Simulation summary

When Rb2SnBr5Cl [Cm] is calculated with vdW-DF3-opt2, the density ρ is 4.15 g/cc and the energy relative to competing phases is 3 meV per atom.
We ran G0W0 from HSE06 on Rb2SiH6 [Fm-3m] (start: HSE06) and found that its lowest direct QP gap from one-shot GW starting from HSE06 is 5.47 eV and its minimum direct gap minus fundamental gap (G0W0 on HSE06) is 0.40 eV.
We ran r2SCAN on KY2CuSe4 [Cmcm] and found that its volume per atom is 25.6 A^3/atom.
We ran r2SCAN on CsCu3Se2 [R-3m] and found that its density ρ is 4.40 g/cc, its energy relative to competing phases is 37 meV per atom and its cohesive energy Ec is 3.42 eV/atom.
When CuScS2 [P3m1] is calculated with DD-r²SCANH with spin-orbit coupling, the DD-r²SCANH direct–fundamental gap difference Eg,dir − Eg is 0.73 eV.
We ran HSE06 on AgBiI4 [P2/m] and found that its calculated Eg^dir is 2.11 eV, its density ρ is 5.38 g/cc and its energy relative to competing phases is 35 meV per atom. Measurements on AgBiI4 (alloy, Fd-3m) find a smallest direct gap of 1.8 eV (film, UV-vis absorption).
When Mn2WAl [Fm-3m] is calculated with r2SCAN, the density ρ is 9.34 g/cc, the energy relative to competing phases is 85 meV per atom, the cohesive energy Ec is 4.58 eV/atom and the electronic density of states at the Fermi level N(EF) is 0.38 per eV per atom.
When RbTaS3 [Cmc2_1] is calculated with HSE06, the calculated Eg^dir is 0.90 eV.
We ran r²SCAN+rVV10 on KPdAlBr6 [P-1] and found that its volume per atom is 33.2 A^3/atom.
We ran r2SCAN on Ba2GaSn3H [P3m1] and found that its density ρ is 5.68 g/cc and its energy relative to competing phases is 9 meV per atom.
We ran DFT (HSE06) on FeO [C2/c] (start: HSE06) and found that its bandgap of the HSE06 calculation used as input to G0W0 is 2.28 eV.
We ran PBE on Ca2(BH4)3H [Pm] and found that its density ρ is 1.20 g/cc, its energy relative to competing phases is 31 meV per atom and its cohesive energy Ec is 3.23 eV/atom.
When Li5AuSb2 [R-3m] is calculated with r²SCAN+rVV10, the volume per atom is 20.2 A^3/atom.
When Ta2CN [R3m] is calculated with r2SCAN, the bulk elastic modulus is 334 GPa.
We ran r2SCAN on BaSr3S4 [I4/mmm] and found that its E_form is -2.43 eV/atom.
We ran PBE on CaMnF5 [C2/c] and found that its largest local moment is 3.10 μ_B, its magnetic polarization J is 0.00 T and its FM stabilisation energy against the most favourable competing order is -9 meV per magnetic atom.